Computed values

Q: What does DFT-PBEsol give for an atomically thin sheet of ordered Hf0.75Zr0.25Se2 (P2/m) (layer count 2)?
A: The conduction band minimum below the vacuum level is 5.19 eV.

Task: estimate the DFT-PBEsol result for the (010) Sr2PbO4-type SnCd2O4 surface (14.9 Å thin film).
Answer: conduction band minimum below the vacuum level 5.39 eV

Q: What does DFT (LDA) give for the (11-20) Zr2HfS6 surface (P-3m1) (9.3 Å thin film)?
A: The conduction band minimum below the vacuum level is 5.01 eV.

Task: estimate the DFT-PBEsol result for the (11-20) ordered InP0.5Sb0.5 surface (P3m1) (6.6 Å thin film).
Answer: conduction band minimum below the vacuum level 4.41 eV

Q: What does HSE06@PBE give for the (001) surface of BaCO3 (Pnma) (4.4 Å film)?
A: The conduction band minimum below the vacuum level is 0.82 eV.

Task: estimate the rev-vdW-DF2 result for a sheet of ZnPS3 (C2/m) (2 layers).
Answer: conduction band minimum below the vacuum level 4.17 eV

Task: estimate the DFT-PBEsol result for the (11-20) YLaO3 surface (P3m1) (3.8 Å thin film).
Answer: conduction band minimum below the vacuum level 1.49 eV

Q: What does DFT-HSE06 give for the (001) SnS2 surface (Fd-3m) (7.8 Å thin film)?
A: The conduction band minimum below the vacuum level is 4.65 eV.
As measured, SnS2 (2H polytype, hexagonal layered, P-3m1) has an electron affinity of 4.16 eV (single crystal, (001) face, 300 K, IPES and XPS secondary electron cut-off).

Q: What does DFT-HSE06 give for a neutral selenium vacancy defect (VSe) in a sheet of Hf3S4Se2 (27 atoms/cell) (remark: doubtful)?
A: The conduction band minimum below the vacuum level is 4.54 eV.

Q: What does HSE06@PBE give for the (11-20) Cd2MgSeTe2 surface (P3m1) (8.9 Å thin film)?
A: The conduction band minimum below the vacuum level is 3.54 eV.

Task: estimate the PBE0@PBE result for the (001) PbCl2-type BaBr2 surface (4.9 Å thin film).
Answer: conduction band minimum below the vacuum level 1.67 eV

Q: What does HSE06@PBE give for the (001) anticotunnite Na2S surface (16.6 Å thin film)?
A: The conduction band minimum below the vacuum level is 1.78 eV.

Task: estimate the HSE06@PBE result for a (001) film of PbS (about 12 Å thick).
Answer: conduction band minimum below the vacuum level 2.92 eV

Q: What does revPBE+D3(BJ) give for the (11-20) ordered In0.5Ga0.5N surface (P3m1) (8.4 Å thin film)?
A: The conduction band minimum below the vacuum level is 4.41 eV.

Q: What does HSE06@PBE give for an atomically thin sheet of ordered SnS1.5Se0.5 (C2/m) (layer count 2)?
A: The conduction band minimum below the vacuum level is 4.99 eV.

Q: What does DFT-r2SCAN give for the (110) zinc-blende ScN surface (5.1 Å thin film)?
A: The conduction band minimum below the vacuum level is 2.10 eV.